Simulation summary

orthorhombic K1 Na1 Te1 (Pnma), (001)-oriented surface, 9.4 Å film; PBE; electron affinity χ 1.7 eV
wurtzite BP, (11-20)-oriented surface, 6.3 Å film; LDA; calculated minimum direct band gap 1.365 eV [expt.: BP (F-43m): smallest direct gap 4.25 eV (film, photo- and electroreflectance)]
monoclinic Al5 Cu3 Ni2 (Cm); PBEsol; average DOS within approximately ±0.4 eV of the Fermi level 0.290 states/eV per atom
ZrTa3C4 (P21/m), (010) surface, 8.0 Å film; PBE; mean distance to the closest neighbouring atom 2.156 angstrom; film thickness measured between the outermost atomic centers 6.440 angstrom; smallest interatomic separation 2.074 angstrom
cubic Ag1 Zr3 (Pm-3m), O_i^{×} center, 32-atom cell, Zr-rich; PBE (remark: doubtful: it includes the strain energy of another functional's geometry); defect formation enthalpy ΔH_f -5.1 eV
trigonal Hf1 S2 Se2 Sn1 (P3m1), Sb_S center (next to 3 Hf), 1 in 8; PBEsol; calculated gap between the highest occupied and lowest unoccupied levels 0.000 eV
rhombohedral C1 N3 Zr4 (R-3m), Hf_Zr center (next to 6 N), 6.25% Hf; PBE; lattice parameter a 3.269 angstrom; unit-cell parameter c 32.03 angstrom; average distance from the impurity site to the 6 nearest atoms 2.264 angstrom; relative variation of the volume per atom -0.264 %
hexagonal Co2 Ge1 Ni1 Si1 (P-6m2), (11-20)-oriented surface, 5.7 Å film; vdW-DF; average DOS within approximately ±0.2 eV of the Fermi level 1.217 states/eV per atom
orthorhombic Ba1 Si4 Sr1 (C222_1); PBE; G_Hill 32.98 GPa; Young's modulus E in the Hill approximation 82.53 GPa; formation energy referenced to the P4332 phases of BaSi2 and SrSi2 1.08 meV atom⁻¹; Hill-averaged Poisson ratio 0.251; v_L (polycrystal) 5.109 km/s; transverse wave speed c_T in a polycrystalline solid 2.945 km/s
monoclinic O7 Sc2 Si1 Ti1 (Cm); SevenNet-0 (machine-learned potential); bulk elastic modulus 134 GPa
orthorhombic As1 Nb2 P1 (Imm2); PBEsol (remark: doubtful); average DOS within approximately ±0.2 eV of the Fermi level 0.172 states/eV per atom; average Fermi velocity 3.138 10⁵ m/s
tetragonal Cu2 S4 W1 (P-42m), 2D form, 3 layers; PET-OMAD-S+D3(BJ) (machine-learned potential); cleavage energy E_cl 0.6 J/m²
hexagonal Mo1 Se2 Ta1 Te2 (P-6m2), Mo_Te^{×} center, 24-atom cell, from the pure elements; MACE-MPA-0 (machine-learned potential) (remark: doubtful: it includes the strain energy of another functional's geometry); defect formation enthalpy ΔH_f 2.8 eV
LaScTe3 (P3m1); PBE+D3(BJ); lattice parameter a 4.564 angstrom; unit-cell parameter c 10.49 angstrom; density ρ 4.972 g/cm³; mean distance to the closest neighbouring atom 2.890 angstrom; average distance from Sc to its 4 nearest neighbors 2.800 angstrom
TiPtS2Se2 (P-3m1), Sb substituting for Pt, 1 in 4; vdW-DF-C09 (remark: doubtful: it includes the strain energy of another functional's geometry); substitution energy 0.8 eV
Cs4Hg2TeS3 (Pm); PET-MAD-S 1.6 (machine-learned potential) (remark: doubtful: the cell and its end members may not have kept one structure); formation energy referenced to the Pbam phases of Cs2HgS2 and Cs2HgTe2 9.965 meV atom⁻¹
orthorhombic Mo1 S4 Ta1 (Pmmn), 2D form, 1 layer; PBE+D3(BJ); average DOS within approximately ±0.2 eV of the Fermi level 0.445 states/eV per atom
hexagonal Au1 Sn1 Y1 (P6_3mc), Cd_Au center, 16.7% Cd; r2SCAN; average DOS within approximately ±0.4 eV of the Fermi level 0.304 states/eV per atom
LiLaTi2O6 (Pmm2), Nb substituting for Ti, 1 in 8; PBEsol; substitution energy 1.4 eV
CdCl2-type CoCl2 (R-3m), 2D form, 5 layers; rVV10; mean distance to the closest neighbouring atom 2.455 angstrom; thickness between the outermost atoms 25.46 angstrom; average interlayer spacing 5.694 angstrom
Sn3PbS2Se2, sheet; rSCAN (remark: doubtful: it includes the strain energy of another functional's geometry); E_form -0.4 eV atom⁻¹
tetragonal Co1 Fe4 Pt5 (P4/mmm), (110)-oriented surface, 5.7 Å film; PBEsol; surface energy σ 2.6 J/m²
tetragonal Ge2 Ir1 Ni3 Si2 (I4mm), (100)-oriented surface, 6.9 Å film; PBE; vacuum work function 4.7 eV
Mo3WTe8, sheet; rSCAN; average DOS within approximately ±0.4 eV of the Fermi level 0.221 states/eV per atom